{"formula": "ordered Sr0.5Ca0.5H2", "case": "(010) film, thickness ≈ 14 Å, indices referred to the ordered cell", "xc": "DFT-PBEsol", "lattice constant a [Å]": 3.676, "lattice constant b [Å]": 6.023, "height between the outermost atoms [Å]": 12.37}
{"formula": "copper indium selenide", "sg": "#160", "case": "iodine replacing selenium (next to 1 Cu and 3 In), x_I = 25%", "xc": "DFT-PBE", "lattice constant a [Å]": 4.119, "lattice constant c [Å]": 23.03, "mean distance from the doped site to its 4 nearest neighbours [Å]": 3.119, "change in volume per atom [%]": 10.89}
{"formula": "ordered Hf0.4Zr0.4Ti0.2N", "sg": "#166", "xc": "DFT-PBEsol", "lattice constant a [Å]": 3.160, "lattice constant c [Å]": 38.66}
{"formula": "TaWMoN3", "sg": "#156", "xc": "DFT-PBEsol", "lattice constant a [Å]": 2.880, "lattice constant c [Å]": 8.553}
{"formula": "delta-TiH2", "sg": "Fm-3m", "xc": "DFT-PBEsol", "lattice constant a [Å]": 4.376, "observed": "a = 4.432 Å (diffraction)"}
{"formula": "hafnium(IV) oxide", "sg": "#137", "case": "silicon replacing hafnium, 25% Si doping, +3% biaxial strain in the (001) plane", "xc": "DFT-PBEsol", "lattice constant a [Å]": 3.659, "mean distance from the doped site to its 4 nearest neighbours [Å]": 1.697}
{"formula": "NbMn2Al", "sg": "#225", "xc": "DFT-PBE", "lattice constant a [Å]": 5.993}
{"formula": "bismuth selenide iodide", "sg": "#62", "case": "lead replacing bismuth, site fraction 1/8", "xc": "DFT-PBE", "lattice constant a [Å]": 8.782, "lattice constant b [Å]": 4.240, "lattice constant c [Å]": 12.25, "mean distance from the doped site to its 5 nearest neighbours [Å]": 3.053, "change in volume per atom [%]": 0.592}